Computed values

AsLaSb (P4/nmm)
functional: r²SCAN
volume: 27.7 Å³ per atom

C₃Hf₂N₄Zr₅ (R3m), at 12 GPa
functional: GGA-PBEsol
volume: 11.6 Å³ per atom

NbNi₅Pd₃ (Imm2)
functional: PBEsol+DMFT
calculated band gap: 0.00 eV

AuSn₂Te₃ (Immm)
functional: LAK
remark: doubtful: it includes the strain energy of another functional's geometry
energy of formation: -0.03 eV per atom

TaWS5 (C2/c), at 4.5 GPa
functional: r²SCAN
lattice constant a: 9.927 Å
lattice constant b: 7.276 Å
lattice constant c: 8.583 Å
density: 6.079 g/cm³
mean distance to the nearest neighbour: 2.315 Å
shortest distance from S to its first shell of neighbours: 2.286 Å

Hf₃In₂ (R3̄m), at 2 GPa
functional: WC
density of states within about 0.2 eV of the Fermi level: 0.967 states/eV per atom

cubic KO₃Ta
functional: mBJ+SOC
remark: doubtful
hole mass (harmonic mean over directions): 1.711 m_e

AcLaSeTe₃Tl₂ (Cm), Cm order with 50% unlike pairs
functional: GGA-PBEsol
energy relative to the Pm order: 5.264 meV/atom

Y2NiZn (P4/mmm)
functional: AM05
calculated band gap: 0.00 eV

Au₂MnSn (Fm3̄m)
functional: LDA
density of states within about 0.2 eV of the Fermi level: 0.349 states/eV per atom
mean Fermi velocity: 6.974 10⁵ m/s
spin polarisation near the Fermi level: -30.66 %
largest spin moment on one atom: 3.667 μB

Se₃Zr (Cmcm)
functional: LDA
volume: 23.0 Å³ per atom
experiment: Se3Zr (P21/m): volume 23.74 Å³/atom (diffraction)

C₇H₈S (P2₁)
functional: rMS-RPBEl
hole mass (harmonic mean over directions): 6.660 m_e

In₂N₅Sc₂Y (R3m)
functional: PET-OMAD-S (machine-learned potential)
volume: 12.3 Å³ per atom

Ag₂MgSiTe₄ (I4̄2m)
functional: N12
remark: without LO-TO splitting
top optical phonon: 356 cm⁻¹

Pb3SnZn2Te6 (P3m1)
functional: HSE06
calculated band gap: 0.00 eV

Ag₃Te₄V (P4̄3m)
functional: r²SCAN+SOC
hole mass (harmonic mean over directions): 0.452 m_e